Computed values

r²SCAN run on orthorhombic CdSiAs2 (Amm2) finished: near-Fermi-level density of states (DOS, window half-width ≈ 0.4 eV) = 0.235 states/eV per atom
HSE06 run on rhombohedral ScZn3AlO6 (R3m), at p = 4.5 GPa finished: calculated smallest direct gap = 3.959 eV
vdW-DF run on Rb2CdGe (Cmcm) (remark: doubtful: it includes the strain energy of another functional's geometry) finished: formation energy per atom = -0.28 eV per atom
SCAN run on hexagonal HgZnSSe (P6_3mc) finished: average volume per atom = 24.1 Å³ per atom
PET-OMat-S (machine-learned potential) run on Cu3IrGa8 (Pm-3m) (remark: without LO-TO splitting) finished: highest phonon wavenumber at q = 0 (without LO–TO splitting) = 205 cm⁻¹
EAM (force field) run on hexagonal Au2Al (P6_3/mmc) finished: average volume per atom = 17.4 Å³ per atom
MACE-MPA-0 (machine-learned potential) run on tetragonal CrNi6Al (P4/mmm) finished: c44 = 129.2 GPa, Hill-averaged Poisson ratio = 0.273, vL (polycrystal) = 6.279 km s⁻¹, transverse elastic wave velocity in the polycrystal = 3.510 km s⁻¹, Debye temperature ΘD from the average sound velocity = 519.9 K
r²SCAN run on NiVO4 (C2/m) finished: a = 11.49 angstrom, unit cell dimension b = 3.672 angstrom, lattice parameter c = 6.506 angstrom, density = 4.393 g/cm3, mean nearest-neighbor separation = 1.757 angstrom, angle β between the conventional lattice vectors a and c = 107.1 °
PET-OMat-S (machine-learned potential) run on WMo3 (P2/m), +0.75% uniaxial strain along [001] finished: energy relative to the unstrained structure = 0.897 meV/atom, uniaxial stress (+ tensile, − compressive) = 2.376 GPa
PBEsol run on cubic BaSrAgSb (F-43m) finished: K0 = 35 GPa
LDA run on orthorhombic Mn2Co3Au3 (Pmmm), with the lattice vectors of Mn2Pd3Au3 finished: calculated band gap = 0.00 eV
vdW-DF2 run on monoclinic C8H6S2 (P2_1/c), applied [001]–[010] shear of +2.4% finished: calculated band gap = 2.45 eV
N12-SX run on In2Si2P3Br3, sheet (remark: doubtful) finished: ionisation energy = 6.15 eV
r²SCAN run on monoclinic Mo2ReSnS8 (Pm) (remark: doubtful: it includes the strain energy of another functional's geometry) finished: formation energy per atom = -0.52 eV per atom
PBEsol+SOC run on tetragonal NiPtAuZn (P4/mmm), non-spin-polarized finished: near-Fermi-level density of states (DOS, window half-width ≈ 0.4 eV) = 0.944 states/eV per atom
CHGNet 0.3.0 (machine-learned potential) run on orthorhombic Ca8Pd6CuAg (Fmm2), ε_biax = -1.5% in the (100) plane finished: energy relative to the unstrained structure = 1.412 meV/atom, average of the two in-plane principal stresses (tension taken as positive) = -0.604 GPa
r2SCAN+rVV10 run on C4Cl3CoO4Si (R3), -0.75% uniaxial strain along [11-20] finished: average volume per atom = 18.4 Å³ per atom
OFR2 run on YGa5AlN7 (R3m) finished: calculated smallest direct gap = 0.906 eV
r2SCAN+rVV10 run on Ti3AsO2 (P-3m1) finished: calculated band gap = 0.00 eV
PBEsol run on monoclinic CaSrO4 (C2/m), at p = 12 GPa finished: average volume per atom = 11.5 Å³ per atom
PBEsol+D3(BJ) run on dry ice (CO2), at p = 2 GPa finished: calculated band gap = 6.93 eV
PBEsol run on monoclinic Ca2MnS3 (C2/m) finished: formation energy per atom = -1.61 eV per atom
PET-OMAD-S+D3(BJ) (machine-learned potential) run on trigonal Al6Se5S (P3m1) finished: average volume per atom = 22.8 Å³ per atom
HSE06 run on orthorhombic TaAs (Cmcm) finished: formation energy per atom = -0.62 eV per atom
PBEsol run on tetragonal V5MnFe4 (P4/mmm) (remark: doubtful) finished: lattice parameter c = 14.18 angstrom
r²SCAN run on orthorhombic Pt2Ni3CoAl6 (Amm2) finished: average volume per atom = 12.6 Å³ per atom
PBEsol run on monoclinic K2Li2HfTe4 (C2/m) (remark: without LO-TO splitting) finished: highest phonon wavenumber at q = 0 (without LO–TO splitting) = 371 cm⁻¹
r2SCAN50 run on AuInGeSe4 (I-4), on the lattice of AgInGeSe4 finished: calculated smallest direct gap = 3.639 eV
GW (G0W0 from r2SCAN) run on orthorhombic YAuOS (Cmme), +2% biaxial (001) strain at constant perpendicular cell length finished: calculated band gap = 1.10 eV
HSE06 run on hexagonal Na3Ba3As2Bi (P-62m), at p = 3 GPa finished: calculated smallest direct gap = 1.361 eV, hole effective mass (harmonic mean over directions) = 0.306 mₑ
rVV10 run on hexagonal WS2 (P-6m2), at p = 1.5 GPa finished: average volume per atom = 19.5 Å³ per atom; vs measured: WS2 (R3m) at ambient pressure: volume = 17.74 Å³/atom (diffraction)
LDA run on tetragonal MgZn4STe4 (I-4m2), +4.5% axial strain along [110] at fixed cross-section finished: hole effective mass (harmonic mean over directions) = 0.217 mₑ